First-principles data

Task: estimate the MACE-MPA-0 (machine-learned potential) result for Cu2InAlSe4 (P-3m1).
Answer: elastic constant C44 1.52 GPa and VRH Poisson's ratio 0.407

Q: What does DFT (PBEsol) give for the Hf-Cu compound HfCu (Pm-3m)?
A: The elastic constant C44 is 48.78 GPa, the VRH Poisson's ratio is 0.405, the longitudinal sound velocity vl (polycrystalline) is 3.839 km/s, the shear sound speed (polycrystalline) is 1.536 km/s and the θD from elastic constants is 204.0 K.

Q: What does SevenNet-l3i5+D3(BJ) (machine-learned potential) give for ScGa2AlS6 (R3)?
A: The elastic constant C44 is 24.34 GPa, the VRH Poisson's ratio is 0.363, the longitudinal sound velocity vl (polycrystalline) is 5.968 km/s, the shear sound speed (polycrystalline) is 2.769 km/s and the θD from elastic constants is 351.7 K.

Q: What does SevenNet-0 (machine-learned potential) give for Ba3TaHf2O9 (barium tantalum hafnium oxide) (P4/mmm)?
A: The elastic constant C44 is 74.65 GPa.

Task: estimate the MACE-MPA-0 (machine-learned potential) result for ordered Cd0.2Zn0.8S (I-4m2).
Answer: elastic constant C44 38.62 GPa, VRH Poisson's ratio 0.320, longitudinal sound velocity vl (polycrystalline) 4.964 km/s, shear sound speed (polycrystalline) 2.554 km/s and θD from elastic constants 307.2 K

Task: estimate the PET-OMat-S (machine-learned potential) result for TaMoO4 (tantalum molybdenum oxide) (P-42_1m) (remark: doubtful: it relaxed to a cell whose proportions differ from the given one's by over 8%).
Answer: elastic constant C44 76.74 GPa, VRH Poisson's ratio 0.315, longitudinal sound velocity vl (polycrystalline) 6.483 km/s, shear sound speed (polycrystalline) 3.369 km/s and θD from elastic constants 484.7 K

In the lab, SiO2 (P42/mnm) shows a C44 of 252 GPa (stishovite (rutile structure), 298 K), a Poisson's ratio of 0.217 (stishovite, 298 K, isotropic aggregate average from single-crystal elastic constants), a longitudinal speed of sound of 11.771 km/s (stishovite, single crystal, 298 K, Hill average from single-crystal constants, Brillouin scattering), a transverse speed of sound of 7.16 km/s (stishovite, 300 K) and a Debye temperature of 1152 K (stishovite, 298 K).
Q: What does PET-MAD-S 1.6 (machine-learned potential) give for stishovite (SiO2) (P4_2/mnm)?
A: The elastic constant C44 is 256.1 GPa, the VRH Poisson's ratio is 0.195, the longitudinal sound velocity vl (polycrystalline) is 11.70 km/s, the shear sound speed (polycrystalline) is 7.205 km/s and the θD from elastic constants is 1194 K.

Task: estimate the MACE-MPA-0 (machine-learned potential) result for Ga2BP3 (P3m1).
Answer: elastic constant C44 40.52 GPa, VRH Poisson's ratio 0.294, Vickers hardness predicted by an empirical model 6.489 GPa, longitudinal sound velocity vl (polycrystalline) 6.218 km/s, shear sound speed (polycrystalline) 3.360 km/s and θD from elastic constants 428.6 K

Task: estimate the MACE-MPA-0 (machine-learned potential) result for Mg2InAlO5 (magnesium indium aluminum oxide) (P6_3/mmc).
Answer: elastic constant C44 51.30 GPa, VRH Poisson's ratio 0.328, longitudinal sound velocity vl (polycrystalline) 7.164 km/s, shear sound speed (polycrystalline) 3.621 km/s and θD from elastic constants 532.1 K

Task: estimate the PET-MAD-S 1.6+D3(BJ) (machine-learned potential) result for Bi3SbSe6 (R3m).
Answer: elastic constant C44 20.68 GPa and VRH Poisson's ratio 0.263

Task: estimate the PET-MAD-S 1.6 (machine-learned potential) result for B2NP (R3m).
Answer: elastic constant C44 177.7 GPa

Q: What does MACE-MPA-0 (machine-learned potential) give for NbZr2W3N6 (niobium zirconium tungsten nitride) (P3m1)?
A: The elastic constant C44 is 96.10 GPa.

Q: What does PET-OMat-S (machine-learned potential) give for ordered PbS0.4Se0.6 (R-3m)?
A: The elastic constant C44 is 37.79 GPa.

Experiment gives MgSiO3 (Pbca) a Poisson's ratio of 0.215 (295 K, Voigt-Reuss-Hill average of measured elastic constants). Experiment gives MgSiO3 (enstatite, Pbca) a Debye temperature of 731 K (298 K, from elastic constants, from room-temperature elastic moduli). Experiment gives MgSiO3 (perovskite, Pnma) a longitudinal speed of sound of 10.94 km/s (298 K) and a transverse speed of sound of 6.69 km/s (298 K).
Task: estimate the MACE-MPA-0+D3(BJ) (machine-learned potential) result for MgSiO3 (R32).
Answer: elastic constant C44 126.8 GPa, VRH Poisson's ratio 0.257, longitudinal sound velocity vl (polycrystalline) 9.994 km/s, shear sound speed (polycrystalline) 5.714 km/s and θD from elastic constants 917.7 K

Q: What does SevenNet-l3i5 (machine-learned potential) give for Mn3Ni3Ge2 (manganese nickel germanide) (R-3m)?
A: The elastic constant C44 is 45.42 GPa, the VRH Poisson's ratio is 0.392, the longitudinal sound velocity vl (polycrystalline) is 4.816 km/s, the shear sound speed (polycrystalline) is 2.028 km/s and the θD from elastic constants is 302.7 K.

Experiment gives AuZn (Pm-3m) a C44 of 66.6 GPa (single crystal, 0 K, resonant ultrasound spectroscopy).
Q: What does DFT (PBEsol) give for CsCl-type AuZn?
A: The elastic constant C44 is 58.13 GPa and the VRH Poisson's ratio is 0.415.

Task: estimate the DFT-LDA result for B2 ScAl (Pm-3m).
Answer: elastic constant C44 101.6 GPa and VRH Poisson's ratio 0.268

Q: What does PET-MAD-S 1.6 (machine-learned potential) give for YGaN2 (yttrium gallium nitride) (R-3m)?
A: The elastic constant C44 is 70.39 GPa, the VRH Poisson's ratio is 0.355, the longitudinal sound velocity vl (polycrystalline) is 6.364 km/s, the shear sound speed (polycrystalline) is 3.016 km/s and the θD from elastic constants is 442.2 K.

Task: estimate the SevenNet-l3i5 (machine-learned potential) result for CsBa2PI2 (P-6m2).
Answer: elastic constant C44 8.15 GPa, VRH Poisson's ratio 0.261, longitudinal sound velocity vl (polycrystalline) 2.772 km/s, shear sound speed (polycrystalline) 1.576 km/s and θD from elastic constants 145.5 K

In the lab, unstrained TiN (B1, Fm-3m) shows a Debye temperature of 636 K (calorimetric, computed per mole of metal atoms, not per mole of all atoms, low-temperature specific heat). In the lab, unstrained TiN (Fm-3m) shows a Poisson's ratio of 0.25, a longitudinal speed of sound of 9.4 km/s (Brillouin scattering) and a transverse speed of sound of 5.72 km/s (Brillouin scattering). In the lab, unstrained TiN (cubic, Fm-3m) shows a C44 of 163 GPa.
Q: What does DFT-LDA give for TiN (Fm-3m) (on the lattice of TiC)?
A: The elastic constant C44 is 169.0 GPa, the VRH Poisson's ratio is 0.207, the longitudinal sound velocity vl (polycrystalline) is 9.602 km/s, the shear sound speed (polycrystalline) is 5.839 km/s and the θD from elastic constants is 902.4 K.

Task: estimate the PET-OMat-S (machine-learned potential) result for NbCrAlC (niobium chromium aluminum carbide) (P6_3mc).
Answer: elastic constant C44 123.3 GPa, VRH Poisson's ratio 0.224, longitudinal sound velocity vl (polycrystalline) 7.124 km/s, shear sound speed (polycrystalline) 4.249 km/s and θD from elastic constants 594.0 K

Q: What does MACE-MPA-0 (machine-learned potential) give for In2AlP3 (indium aluminum phosphide) (I-4m2) (cell parameters taken from In2AlAs3)?
A: The elastic constant C44 is 39.16 GPa.

Q: What does MACE-MPA-0 (machine-learned potential) give for SnSi5C6 (P3m1)?
A: The elastic constant C44 is 108.1 GPa.

Q: What does PET-OMAD-S (machine-learned potential) give for Al7As6Sb (I-4m2)?
A: The elastic constant C44 is 45.64 GPa.